Calculated properties

Calculations on Ag2BaSiSe4 (#121) with GGA-PBEsol yield a volume per atom of 25.2 A^3/atom.

Calculations on PbSr2O4 (#11) with AM05 (remark: doubtful) yield an orientationally averaged effective hole mass (harmonic average) of 2.882 m_e.

Calculations on Ga2AlNAs2 (#44) (+0.75% uniaxial strain along [100]) with GAM (remark: without LO-TO splitting) yield a highest-frequency Γ mode without LO–TO splitting of 438 cm^-1.

Calculations on MoVS4 (#6) with r²SCAN+D3(BJ) yield a lowest Γ-point phonon frequency excluding acoustic modes (imaginary reported as negative) of 170.6 cm^-1.

With LDA+SOC, we obtain for W6Ti (#166) a density of electronic states g(E) within roughly 0.2 eV on either side of the Fermi level of 0.419 states/eV per atom.

Calculations on FeMnNb (#74) with HSE06 yield a density of electronic states g(E) within roughly 0.2 eV on either side of the Fermi level of 0.610 states/eV per atom, a shear modulus (VRH average) of 47.34 GPa, a VRH Young's modulus of 133.8 GPa, a VRH Poisson's ratio of 0.413, a longitudinal sound speed in the polycrystalline material of 5.962 km/s and a polycrystalline transverse sound velocity of 2.293 km/s.

With r²SCAN, we obtain for Zn3Hg3Se3STe2 (#8) an average distance d_avg from Se to the 4 nearest atoms of 2.615 angstrom and an average distance d_avg from S to the 4 nearest atoms of 2.483 angstrom.

Calculations on In2GaAl2N5 (Imm2) with HSE06 yield a theoretical E_g of 2.30 eV.

In experiments on B2S3 (P21/c), the volume is 20.04 Å³/atom (diffraction). With r²SCAN+D3(BJ), we obtain for B2S3 (#36) a volume per atom of 14.1 A^3/atom.

With HSE06, we obtain for Ga2Al3InN6 (#8) (+3% biaxial strain in the (001) plane, other dimensions held) a theoretical E_g of 3.21 eV.

Calculations on MoZr3 (#129) with HSE06 (remark: doubtful) yield a density of electronic states g(E) within roughly 0.2 eV on either side of the Fermi level of 1.146 states/eV per atom.

With HSE06+D3(BJ), we obtain for GaTeI (#2) an ω_max(Γ) of the simulation cell of 266.9 cm^-1.